DFT results

Task: estimate the r²SCAN result for Zn₃Hf₅ (space group P4/mmm, no. 123).
Answer: atomic volume 19 Å^3/atom

Q: What does r2SCAN+rVV10 give for ZrV₄S₁₀ (space group P-3m1, no. 164) (-3% biaxial strain in the (0001) plane, other dimensions held)?
A: The magnetic moment per atom is 0.3 μ_B/atom.

Task: estimate the r²SCAN result for IrBa₂O₄ (space group I4/mmm, no. 139).
Answer: lattice parameter along the a axis 4.009 Å, unit cell dimension c 13.36 Å, mass per unit volume 8.210 g/cm3, average nearest-neighbour interatomic distance 2.213 Å, distance from barium to the closest atom in its first coordination shell 2.679 Å and longest Ba–neighbour distance in the first coordination sphere 2.838 Å
Experiment gives IrBa2O4 (I4/mmm) a = 4.03, c = 13.333 Å (K2NiF4-type layered perovskite, tetragonal).

Q: What does PBEsol give for BiSm₂O₂ (space group I4/mmm, no. 139) (on the lattice of La2BiO2)?
A: The density of states within about 0.2 eV of the Fermi energy is 3.538 states/eV per atom, the spin polarisation near the Fermi level is 95.71 % and the maximum atom-resolved spin moment is 5.170 μ_B.

Q: What does PBEsol give for FeB-type HfSi (space group Pnma, no. 62)?
A: The ΔH_f is -0.9 eV/atom.
As measured, it has a formation enthalpy of -142 kJ/mol (298 K).

Task: estimate the rVV10 result for C₆H₁₂CuN₂O₈ (space group P-1, no. 2).
Answer: ΔH_f -0.6 eV/atom

Task: estimate the r²SCAN result for Hg₂Cd₂STe₃ (space group P3m1, no. 156).
Answer: G_H 12.44 GPa, Hill-averaged Young's modulus 34.00 GPa, elastic stiffness coefficient c11 58.60 GPa, elastic stiffness coefficient c12 36.93 GPa, elastic stiffness coefficient c13 29.15 GPa and elastic stiffness coefficient c33 74.44 GPa

Task: estimate the r²SCAN result for ordered LuSe₀.₂₅S₀.₇₅ (space group Cmmm, no. 65).
Answer: atomic volume 20 Å^3/atom

Q: What does SevenNet-l3i5 (machine-learned potential) give for Mg4CdZnS6 (space group P2/m) (at 4 GPa)?
A: The atomic volume is 17 Å^3/atom.

Task: estimate the r2SCAN+D4 result for O (space group P42/mnm) (at 4 GPa).
Answer: calculated band gap 1.2 eV

Q: What does r²SCAN give for In₄AlGa₅As₈Bi₂ (space group C2, no. 5) (+1.5% shear strain between [010] and [100])?
A: The average nearest-neighbour interatomic distance is 2.541 Å, the distance from arsenic to the closest atom in its first coordination shell is 2.485 Å and the longest As–neighbour distance in the first coordination sphere is 2.645 Å.

Q: What does PBEsol give for Ni₅Ti (space group F-43m, no. 216)?
A: The ΔH_f is -0.2 eV/atom.

Task: estimate the PBEsol result for HgAsSb (space group P4/nmm, no. 129).
Answer: atomic volume 24 Å^3/atom

Q: What does r²SCAN give for Pt₃Pd₃Fe₂ (space group Fmmm, no. 69)?
A: The atomic volume is 15 Å^3/atom.

Task: estimate the r2SCAN+SOC result for IrLu₅LaS₂ (space group Amm2, no. 38).
Answer: ΔH_f -1.0 eV/atom

Q: What does HSE06 give for Al₇NP₃As₃ (space group R3m, no. 160) (on the lattice of Ga7NP3As3)?
A: The calculated band gap is 0.9 eV.

Q: What does HSE06+D3 give for C₄H₆Cl₁₀Si₄ (space group P-1, no. 2)?
A: The calculated band gap is 6.5 eV.

Q: What does PBEsol+DMFT give for NbHf₃O₈ (space group Cmmm, no. 65) (+2% uniaxial strain along [001], other dimensions held)?
A: The largest persistent d-electron local moment in the paramagnet is 0.942 μ_B and the largest instantaneous d-shell magnetic moment is 1.482 μ_B.

Task: estimate the RPA@r2SCAN result for AlPt₂Hf (space group Fm-3m, no. 225).
Answer: ΔH_f -1.0 eV/atom

Task: estimate the MACE-MPA-0 (machine-learned potential) result for SnSmO (space group P4/nmm, no. 129).
Answer: softest optical mode frequency at q = 0 (negative if unstable) 33.87 cm^-1

Task: estimate the PET-OMat-S (machine-learned potential) result for Ge₆SSe₂Te₃ (space group C2/m, no. 12) (at 1.5 GPa).
Answer: atomic volume 24 Å^3/atom

Q: What does PBEsol give for InSe₂ (space group P1, no. 1)?
A: The Hill-averaged Poisson ratio is 0.276, the polycrystalline longitudinal sound velocity is 2.823 km/s, the v_t (polycrystal) is 1.570 km/s and the θ_D from the mean sound velocity is 173.7 K.

Task: estimate the HISS result for In₃Y₆O₂ (space group I4/mmm, no. 139) (+2.4% biaxial strain in the (001) plane).
Answer: density of states within about 0.4 eV of the Fermi energy 0.313 states/eV per atom, strain energy 9.565 meV per atom and average in-plane normal stress (+ tensile, − compressive) 2.903 GPa

Task: estimate the rVV10 result for C6H10F6N2Si (space group P2/c) (at 4 GPa).
Answer: calculated min. direct gap 3.998 eV